Calculated properties

1. SrAsPN$_4$ (space group #9), on the lattice of CaAsPN4: DFT (PBEsol) calculated electronic band gap 3.19 eV
2. WZ GaAs, -1.5% biaxial strain in the (11-20) plane: TPSSh calculated electronic band gap 1.17 eV [measured: unstrained GaAs (zincblende, F-43m): band gap 1.42 eV (297 K, earlier measurement quoted from literature)]
3. AlBN$_2$ (space group #26), +0.5% biaxial strain in the (001) plane: hybrid DFT (HSE06) calculated electronic band gap 5.46 eV
4. Mg2TiO4 (space group C2/m): DFT (LDA) calculated electronic band gap 2.71 eV
5. NaCaP (sodium calcium phosphide) (space group #216): hybrid DFT (HSE06) calculated electronic band gap 2.60 eV
6. SrMg$_2$Sn$_2$ intermetallic (space group #139): TM calculated electronic band gap 0.00 eV
7. ZnZrO$_3$ (zinc zirconium oxide) (space group #161): r2SCANh calculated electronic band gap 5.28 eV
8. 8H-ZnS (space group P63mc), +1.6% biaxial strain in the (11-20) plane: hybrid DFT (HSE06) calculated electronic band gap 3.21 eV [measured: unstrained ZnS (8H, P63mc): band gap 3.83 eV]
9. spinel TiS$_2$: HSEsol calculated electronic band gap 0.00 eV [measured: TiS2 (P-3m1): band gap 0.2 eV (approximate, degenerate semiconductor)]
10. PbMg$_4$SeTe$_4$ (space group #139), at 4 GPa: DFT (PBEsol) calculated electronic band gap 0.38 eV
11. RbK2OCl (space group P4/mbm): DFT (PBEsol) calculated electronic band gap 0.93 eV
12. Ca$_2$AuAs (calcium gold arsenide) (space group #160): DFT (LDA) (remark: doubtful: the gap is so narrow that the bands may be crossed or inverted) calculated electronic band gap 0.02 eV